Li1 Rb1 S1 (space group P4/nmm) by WC -> theoretical band gap 2.88 eV
CaCo3B2 (space group P6/mmm) by SCAN -> theoretical band gap 0.00 eV
W8Hg (space group I4/mmm), +3.6% uniaxial strain along [001], other dimensions held by HSE06 -> theoretical band gap 0.00 eV
Al1 As1 In4 P4 (space group R3m) by r²SCANh+SOC -> theoretical band gap 1.32 eV
Al1 N2 Sc1 (space group I4₁/amd), pressurized to 12 GPa by WC -> theoretical band gap 0.80 eV
Sr2SnO4 (space group P21/m), at 4 GPa by evGW0@r²SCAN -> theoretical band gap 4.92 eV [lab value: Sr2SnO4 (Cmce) at ambient pressure: optical gap = 4.6 eV (roughly, at an unstated temperature, by optical absorption)]
Hg6S5Se (space group Pmm2) by PBEsol+U -> theoretical band gap 0.00 eV
Sr2Ca2Bi2S (space group I4/mmm) by DD-RSH-CAM -> theoretical band gap 1.20 eV
Bi2 S3 (space group R3̄c), ε_[0001] = +0.8%, uniaxial by rSCAN -> theoretical band gap 1.22 eV [lab value: unstrained Bi2 S3 (Pnma): band gap = 1.3 eV (298 K)]
B1 Ga1 P2 (space group P3m1), ε_[11̄00] = +1%, uniaxial by HSE06 -> theoretical band gap 1.04 eV
Ba1 Mg1 O8 Si2 Sr2 (space group P3̄m1) by CAM-B3LYP -> theoretical band gap 9.93 eV
In5 P2 Sb3 (space group I4̄m2) by HSE06 -> theoretical band gap 0.34 eV
Na3Ag3SbAs (space group R3m) by HSE06 -> theoretical band gap 0.70 eV
Ti3WC3N (space group R3m) by HSE06 -> theoretical band gap 0.00 eV
Ca3 Cd1 O4 (space group Pmmm) by PBEsol -> theoretical band gap 2.23 eV
Hg3 Te5 Zn2 (space group Imm2) by HSE06 -> theoretical band gap 0.69 eV
Br6 Ga2 Pb1 (space group R3), ε_biax = -1.5% in the (0001) plane by r²SCAN+D3(BJ) -> theoretical band gap 3.03 eV
Rb1 S1 Tl1 (space group R3m) by HSE06 -> theoretical band gap 2.11 eV
Cs1 Ir1 Te2 (space group R3̄m) by mBJ -> theoretical band gap 1.31 eV
Ba4 O12 Pb1 Zr3 (space group Im3̄m), uniaxial [111] strain of +1.6%, laterally clamped by r²SCAN -> theoretical band gap 2.62 eV
Hg1 Pb3 S3 Se1 (space group R3m) by HISS -> theoretical band gap 1.15 eV
PtSeSO8 (space group Cm) by evGW0@r²SCAN -> theoretical band gap 5.04 eV
Cd1 Mg1 S1 Se1 (space group P3m1) by evGW0@r²SCAN -> theoretical band gap 2.59 eV
B2 Li2 S1 Se1 Te2 (space group C2) by HSE06 -> theoretical band gap 2.31 eV
As1 Ga2 In2 P3 (space group C2) by PBEsol -> theoretical band gap 0.78 eV
SrAl2P2 (space group R-3m) by CAM-B3LYP -> theoretical band gap 3.26 eV
ReRh2 (space group Cmcm) by AM05 -> theoretical band gap 0.00 eV
BaGaGeF (space group P4/nmm) by LDA -> theoretical band gap 0.00 eV
wurtzite InP (space group P63mc) by r²SCAN -> theoretical band gap 1.10 eV [lab value: InP (P63mc): band gap = 1.42 eV (nanostructure, 300 K, photoluminescence)]
LiMgLaPd2 (space group I-4m2), +1.6% uniaxial strain along [100] by HSE06 -> theoretical band gap 0.00 eV
B3 Ca5 F1 O9 (space group Cm) by r²SCAN+D3(BJ) -> theoretical band gap 4.90 eV
Al6 Cu1 Pt1 (space group P4/mmm) by HISS+SOC -> theoretical band gap 0.00 eV